First-principles data

Compound & Space group & System & Functional & Result & experimental value \\
\hline
tetragonal LaMg₅Y₄ & P4/mmm & -1.5% [100] uniaxial strain, lateral dimensions fixed & DFT (PBE) & density of states within about 0.2 eV of the Fermi level 1.218 states/eV per atom; energy relative to the unstrained cell 1.033 meV/atom; uniaxial stress, positive in tension -0.776 GPa & - \\
AlB₂Mn₂ MAB phase & - & +2.4% strain applied along the [100] axis & r2SCAN meta-GGA & density of states within about 0.2 eV of the Fermi level 0.756 states/eV per atom; spin polarisation near the Fermi level -39.11 %; largest spin moment on one atom 2.298 μB & unstrained AlB2Mn2 (Cmmm): ordered moment 0.71 μB (for Mn, 1.6 K, neutron powder diffraction) \\
Ti2ZrMoC4 & C2/m & +2.25% biaxial strain in the (001) plane, other dimensions held & DFT (PBEsol) & density of states within about 0.2 eV of the Fermi level 0.352 states/eV per atom; energy relative to the unstrained cell 20.41 meV/atom; mean in-plane stress, positive in tension 13.94 GPa & - \\
rhombohedral N₅Nb₄Ta & R3̄m & - & DFT-LDA & density of states within about 0.2 eV of the Fermi level 0.454 states/eV per atom & - \\
cubic PdSe & F4̄3m & - & DFT (PBEsol) & density of states within about 0.2 eV of the Fermi level 0.872 states/eV per atom; mean Fermi velocity 6.421 10⁵ m/s; energy relative to the P42/m structure 253.0 meV/atom & - \\
Pt4GeSi & C2/m & at 3 GPa & WC & density of states within about 0.2 eV of the Fermi level 0.247 states/eV per atom & - \\
tetragonal Ni₂Si₂Y & I4/mmm & +2% [001] uniaxial strain, lateral dimensions fixed & r2SCAN meta-GGA & density of states within about 0.2 eV of the Fermi level 0.619 states/eV per atom & - \\
hexagonal MoNbTe₄ & P6̄m2 & +3.6% biaxial strain parallel to (0001) & DFT (PBE) & density of states within about 0.2 eV of the Fermi level 0.530 states/eV per atom & - \\